DFT results

r2SCAN meta-GGA predicts that the tetragonal Ag$_{2}$InBS$_{4}$ (110) surface (space group I-4) (outermost layer AgBS$_{2}$, subsurface S and, on the other side, outermost layer S, subsurface AgIn) has a mean specific surface energy of 0.38 J/m2 and a mean surface stress (f$_{xx}$ + f$_{yy}$)/2 (tension positive) of 0.6 N/m. DD-RSH-CAM predicts that Mg at the Sc position in rhombohedral Sc$_{2}$(CN$_{2}$)$_{3}$ (space group R-3c) (remark: further charges may be stable) has a (-/0) defect level above the top of the valence band of 1.26 eV and a (-/0) defect level below the bottom of the conduction band of 4.72 eV. r2SCAN+rVV10 predicts that trigonal AgScP$_{2}$S$_{6}$ (space group P-31c) has an E$_{exf}$ of 16.0 meV/Å², an exfoliation energy E$_{exf}$ of 53 meV/atom, an ionization potential (IP) of the isolated layer of 6.40 eV and an electron affinity of the monolayer of 4.14 eV. r2SCAN meta-GGA predicts that the cubic MgCu$_{4}$In (100) surface (space group F-43m) (outermost layer a half-occupied layer of Mg, subsurface 2 Cu) has an electron work function of 3.95 eV. HSE06 hybrid DFT gives the (101) surface of Cu2InGaS4 (space group I-4) (ending in S over In, S and Ga, from the bulk band edges) a VBM depth below vacuum of 5.92 eV. r2SCAN+rVV10 on a learned potential's paths predicts that Cd migration by the interstitial mechanism in Hg2Cd3SeS4 (space group I-4m2) (charge: 2, path: the easiest) has a migration energy barrier of 0.36 eV. r2SCAN meta-GGA gives tetragonal Ca$_{2}$NiN$_{2}$ (space group I4/mmm) an atomic volume of 15.3 A^3/atom. As measured, Ca2NiN2 (I4/mmm) has a volume of 15.56 Å³/atom (297 K, diffraction). r2SCAN+U gives the rhombohedral Rb$_{2}$Nb$_{6}$VCl$_{18}$ (11-20) surface (space group R-3) (outermost layer a half-occupied layer of Cl, subsurface 2 Cl, Cl, Nb, a half-occupied layer of Cl and NbCl) a surface formation energy of 0.22 J/m2. r2SCAN+rVV10 predicts that a random alloy of BN0.964As0.036 (space group P63/mmc) (remark: The cell didn't keep the structure that is given, since its atoms moved up to 1.1 Å from their sites and the atoms of one kind of site moved 0.17 Å together, so its values are those of a distorted form) has a formation energy of -1.30 eV atom⁻¹. r2SCAN with HSE06 band edges gives a Li antisite on the K site in orthorhombic K$_{2}$LiAlP$_{2}$ (space group Ibam) (at the defect's most favorable μ limit) an E$_{f}$(q = +2, E$_{F}$ = E$_{VBM}$) of 1.22 eV, an E$_{f}$(q = 0, E$_{F}$ = E$_{VBM}$) of 0.47 eV, an E$_{f}$(q = -1, E$_{F}$ = E$_{VBM}$) of 2.98 eV and an E$_{f}$(q = -2, E$_{F}$ = E$_{VBM}$) of 6.38 eV. r2SCAN with HSE06 band edges gives Mg at the In position in monoclinic Li$_{4}$InAsO$_{6}$ (space group C2) (remark: further charges may be stable) a (-/0) defect level above the top of the valence band of 1.23 eV and a (-/0) defect level below the bottom of the conduction band of 3.66 eV. r2SCAN with HSE06 band edges predicts that N at the S position in monoclinic Cu$_{2}$HgSnSe$_{3}$S (space group Cm) (at the defect's most favorable μ limit) has an E$_{f}$(q = 0, E$_{F}$ = E$_{VBM}$) of 3.20 eV and an E$_{f}$(q = -1, E$_{F}$ = E$_{VBM}$) of 3.27 eV. HSE06 hybrid DFT predicts that the triclinic AgMnPO$_{4}$ (011) surface (space group P-1) (outermost layer 2 O, subsurface 2 O and Ag$_{2}$MnP$_{2}$, from the bulk band edges) has a VBM depth below vacuum of 6.52 eV. r2SCAN+rVV10 gives the orthorhombic BaBi$_{2}$S$_{4}$ (100) surface (space group Cmcm) (outermost layer BaBi$_{2}$S$_{4}$, subsurface BaBi$_{2}$S$_{4}$, from the bulk band edges) a VBM depth below vacuum of 5.09 eV. r2SCAN+rVV10 with HSE06 band edges gives F on S's site in BaPdS2 (space group Cmcm) a zero-phonon line (ZPL) for hole capture at q = 0 of 0.77 eV, a structural relaxation energy after a defect of charge 0 captures a hole of 0.56 eV, a mean energy of the phonons coupled to hole capture by a centre of charge 0 of 8 meV, a lower bound on the Huang–Rhys factor S for hole capture in charge state 0 of 69.9 and a classical activation energy for non-radiative capture of a hole by the defect with charge 0 of 0.02 eV. r2SCAN meta-GGA predicts that $\mathrm{Hf_{i}}$ diffusion in GaN (charge state +4) (remark: In r2SCAN a form with the displaced host atom further from the guest, or the host further rearranged, lies up to 0.2 eV below the lowest compact form; this method missed its lab check) has an energy barrier for diffusion within the (0 0 1) plane of 1.62 eV.